Calculated properties

FeVSr2O5 (#42) / PBE+U / max. atomic spin moment m_s 4.150 Bohr magnetons
PbGe2Te2Se (P1) / r²SCAN+rVV10 (remark: doubtful) / hole conductivity effective mass (directional harmonic mean) 0.127 m_0
AlB2-type MoB2, +2.25% shear strain between [0001] and [11-20] / LDA (remark: doubtful: differences from other cells or methods may come from unequal k-meshes, smearings or other settings; without LO-TO splitting) / highest optical phonon frequency at Γ 860 cm-1
ordered Sr0.5Ca0.5NbO3 (#123) / MACE-MPA-0 (machine-learned potential) / mean atomic volume 13.4 Å³/atom
AlTa (#187) / LDA / DOS within ~0.2 eV of E_F 0.496 states/eV per atom / Fermi-surface average of v_F 5.911 10⁵ m/s / E − E(CuPt-type) -112.0 meV atom⁻¹
Ta2Hg2O7 (#227) / HSEsol / computed VBM–CBM gap 2.01 eV [observed: band gap 1.8 eV]
Ni5Fe2Sr2F18 (#2) / PBE+U / lattice parameter a 6.909 Å / b-axis length 7.299 Å / c-axis lattice parameter 7.523 Å
RuSi2 (#225), on the lattice of CoSi2 / r2SCAN (remark: without LO-TO splitting) / highest optical phonon frequency at Γ 400 cm-1
Ba2PTaO6 (#123) / PBE / DOS within ~0.2 eV of E_F 0.046 states/eV per atom
yavapaiite-type MoBaP2O8, -0.8% biaxial strain in the (001) plane / r²SCAN+rVV10 (remark: doubtful: differences from other cells or methods may come from unequal k-meshes, smearings or other settings) / max. atomic spin moment m_s 1.766 Bohr magnetons [observed: unstrained MoBaP2O8 (monoclinic yavapaiite-type, C2/m): ordered moment 1.42 μB (for Mo, 1.5 K, neutron powder diffraction)]
RuSnBa2O6 (#225) / PBE / computed VBM–CBM gap 0.00 eV
Ni3CoGeSi3 (#6) / MACE-MPA-0 (machine-learned potential) / mean atomic volume 12.3 Å³/atom
ordered Ti0.75Zr0.25Si (#47), +1.6% biaxial strain in the (010) plane, other dimensions held / PBEsol / computed VBM–CBM gap 0.00 eV
wurtzite AlN / PBEsol (remark: without LO-TO splitting) / highest optical phonon frequency at Γ 716 cm-1 [observed: AlN (F-43m): highest zone-centre phonon 646 cm⁻¹ (film, infrared spectroscopic ellipsometry)]
ordered Sr1.5Ca1.5AuZn0.5Hg0.5 (#38), -1.2% biaxial strain in the (001) plane / PBEsol / mean atomic volume 29.6 Å³/atom
CrLaGe3 (#194), +3% biaxial strain in the (11-20) plane / PET-OMat-S (machine-learned potential) / mean atomic volume 20.2 Å³/atom [observed: unstrained CrLaGe3 (P63/mmc): volume 19.20 Å³/atom (295 K, diffraction)]
AlCuC2O6 (#148), -0.75% biaxial strain in the (0001) plane / PBEsol / lowest ω_opt(Γ) (< 0 if imaginary) 100.6 cm-1
NbHf4N5 (#139) / LDA / DOS within ~0.2 eV of E_F 0.281 states/eV per atom
HAlO2 (Cmc21), +1.6% biaxial strain in the (010) plane / PBE+D3(BJ) / energy relative to the unstrained structure 4.361 meV atom⁻¹ / mean in-plane stress (negative in compression) 5.790 GPa
Au3AsS3 (#161) / PET-MAD-S 1.6 (machine-learned potential) (remark: without LO-TO splitting) / highest optical phonon frequency at Γ 366 cm-1
ordered In0.5Ga0.5N (#156), +2% biaxial strain in the (0001) plane / GW (G0W0@PBEsol) / computed minimum direct band gap 0.948 eV [observed: In0.5Ga0.5N (alloy, wurtzite, P63mc): band gap 1.75 eV (film, 295 K, optical absorption)]
NbW2Ge3Si3 (I4mm) / r²SCAN+rVV10 / computed VBM–CBM gap 0.00 eV
ordered In0.4Ga0.6P (#160) / PET-OMat-S (machine-learned potential) (remark: without LO-TO splitting) / highest optical phonon frequency at Γ 367 cm-1
cubic BiRb3 / PBE+D3 / mean atomic volume 46.3 Å³/atom